Calculated properties

GGA-PBE gives Ru4Ir (Cm) a calculated band gap of 0.00 eV.
GGA-PBE gives KSr2AsCl2 (P-6m2) a calculated band gap of 0.57 eV.
WC predicts that Cu2PbO2 (C2/c) has a calculated band gap of 0.47 eV. Experimentally, Cu2PbO2 (C2/c) has a band gap of 1.7 eV (powder, optical measurement).
HSE06 gives an atomically thin sheet of ScSb3Te6 a calculated band gap of 1.15 eV.
GGA-PBE gives CrMnAs2 (Pmc21) a calculated band gap of 0.00 eV.
GGA-PBE predicts that IrNiGe (P6_3/mmc) has a calculated band gap of 0.00 eV.
AM05 predicts that a sheet of PbZnTe2 (-0.5% biaxial strain in its plane) has a calculated band gap of 1.40 eV.
GW (G0W0 from PBEsol) gives wurtzite ZnO (P63mc) a calculated band gap of 2.03 eV. Experimentally, ZnO (P63mc) has a band gap of 3.3 eV (hexagonal).
GGA-PBE gives TiCoGa5 (P4/mmm) (under an applied pressure of 6 GPa) a calculated band gap of 0.00 eV.
WC predicts that Zn2SO (Cm) ([001]–[100] shear strain: +1.5%) has a calculated band gap of 1.18 eV. Experimentally, ZnO0.5S0.5 (alloy) has a band gap of 2.6 eV (film).
GGA-PBE gives InSc2N3 (P3m1) (at the lattice parameters of InGa2N3) a calculated band gap of 2.20 eV.
PBE0@PBE predicts that ordered Al0.5Ga0.5N (P3m1) (ε_[1-100] = -1%, uniaxial) has a calculated band gap of 4.62 eV.
r²SCAN predicts that WS2 (P6_3/mmc) has a calculated band gap of 0.99 eV. In the lab, it shows a band gap of 1.35 eV (2H, single crystal, 300 K, indirect, optical absorption).
GGA-PBEsol predicts that Nb7MoN8 (Pmm2) has a calculated band gap of 0.00 eV.
revPBE+D3(BJ) predicts that ZnAl2S4 (Fd-3m) has a calculated band gap of 2.56 eV. Experiment gives it a band gap of 3.5 eV (single crystal, 300 K, optical absorption edge).
HSE06 gives Nb2S5 (Pbam) a calculated band gap of 0.94 eV.